Computed values

CsKOsO4 (I-4) was studied in r2SCAN+D3(BJ), where its volume equals 25.1 Å³/atom. Within DD-RSH-CAM, Al4 As1 P3 (P4̄m2, tetragonal) ((001) biaxial strain, ε = +2%) is found to have a calculated smallest direct gap of 2.084 eV. N1 Ti6 (P3̄1m, trigonal) ((0001) biaxial strain, ε = +1.5%) was studied in WC, where its density of states within about 0.2 eV of the Fermi level equals 0.928 states/eV per atom. Au3 Hg2 (I4/mmm, tetragonal) was studied in PET-OMAD-S (machine-learned potential), where its elastic constant C11 equals 121.2 GPa, its elastic constant C12 equals 121.8 GPa, its elastic constant C13 equals 113.3 GPa, its elastic constant C33 equals 123.4 GPa and its elastic constant C44 equals 11.21 GPa. Within GGA-PBEsol, wurtzite InSb (P63mc) (+1.5% uniaxial strain along [0001], other dimensions held) is found to have a lowest optical phonon at the zone centre (negative if imaginary) of 30.38 cm⁻¹. Within GGA-PBEsol, Ge4 Sn1 (R3m, rhombohedral) (-0.8% [0001] uniaxial strain) is found to have a lowest optical phonon at the zone centre (negative if imaginary) of 35.66 cm⁻¹. Within SevenNet-l3i5 (machine-learned potential), potassium hexafluororuthenate(V) (R3̄, rhombohedral) is found to have a formation energy of -2.16 eV/atom. Ga1 Mo1 Ti2 (Fm3̄m, cubic) was studied in PET-OMAD-S (machine-learned potential), where its longitudinal speed of sound in a polycrystal equals 5.546 km/s, its transverse speed of sound in a polycrystal equals 2.600 km/s and its elastic Debye temperature equals 352.0 K. Within r²SCAN, Mg3 O4 Zn1 (P4/nmm, tetragonal) ((001) biaxial strain, ε = -0.75%) is found to have a mean lattice thermal conductivity at 300 K of 21.69 W/(m K), a lattice thermal conductivity across the c axis at 300 K of 24.47 W/(m K), a lattice thermal conductivity along the c axis at 300 K of 16.12 W/(m K) and a mean lattice thermal conductivity at 300 K with a single isotope of each element of 22.61 W/(m K). Within r²SCAN, AlInGa4P2As4 (C222) is found to have an electron effective mass of 0.09 m_e. Within GGA-PBEsol, Hg3 Mg1 S2 Te2 (R3m, rhombohedral) ((0001) biaxial strain, ε = -2%) (remark: without LO-TO splitting) is found to have a highest zone-center phonon of 285 cm-1. O1 Se3 Te1 (P1, triclinic) ((010) biaxial strain, ε = +2%) was studied in GGA-PBEsol, where its volume equals 24.7 Å³/atom. Mo1 P2 V1 (Pmc2₁, orthorhombic) was studied in r²SCAN, where its density equals 6.216 g/cm³, its mean distance to the nearest neighbour equals 2.385 Å, its lattice constant a equals 3.228 Å, its lattice constant b equals 6.175 Å, its lattice constant c equals 5.597 Å and its mean distance from the Mo site to its 10 nearest neighbours equals 2.644 Å. Within DD-RSH-CAM, Al3 In2 N5 (R3m, rhombohedral) ((0001) biaxial strain, ε = -1%) is found to have a calculated smallest direct gap of 2.480 eV. Ir1 Lu1 Si3 (I4mm, tetragonal) was studied in r²SCAN, where its formation energy equals -0.74 eV/atom. Within GW (G₀W₀@HSE06), Ag1 Cd1 Ge1 Na1 Se4 (I4̄, tetragonal) is found to have a calculated smallest direct gap of 2.228 eV. Nb2 Ta1 W3 (Cmm2, orthorhombic) was studied in GGA-PBEsol, where its lowest optical phonon at the zone centre (negative if imaginary) equals 60.78 cm⁻¹, its electron-phonon coupling constant λ equals 0.426 and its electrons' mean free path at 300 K equals 9.320 nm. Within SevenNet-0 (machine-learned potential), Cd4 Hg1 Se2 Te3 (R3m, rhombohedral) (at the lattice parameters of HgZn₄Se₂Te₃) (remark: without LO-TO splitting) is found to have a highest zone-center phonon of 216 cm-1. N1 Ti1 V1 (P3m1, trigonal) was studied in GGA-PBEsol, where its elastic Debye temperature equals 701.2 K. divanadium pentoxide (Fdd2, orthorhombic) was studied in GGA-PBEsol (remark: without LO-TO splitting), where its highest zone-center phonon equals 1062 cm-1. In the lab, V2O5 (layered V2O5 (PDF 41-1426), Pmmn) shows a highest zone-centre phonon of 996 cm⁻¹ (powder, operando Raman spectroscopy). Cu1 Ir1 S2 (R3̄m, rhombohedral) was studied in HSE, where its calculated band gap equals 2.05 eV. Within MACE-MPA-0 (machine-learned potential), YSi2Ge2 (P-3m1) is found to have an elastic constant C11 of 65.98 GPa, an elastic constant C12 of 81.05 GPa, an elastic constant C13 of 52.08 GPa, an elastic constant C33 of 110.4 GPa and an elastic constant C44 of 43.41 GPa. Cs1 I6 In2 La1 (R3, rhombohedral) was studied in GGA-PBEsol (remark: without LO-TO splitting), where its highest zone-center phonon equals 130 cm-1. Within TPSSh, zinc-blende cadmium monoxide (under 12 GPa) is found to have a calculated band gap of 0.43 eV. In experiments on CdO (rocksalt, Fm-3m) at ambient pressure, the band gap is 0.84 eV (300 K, indirect).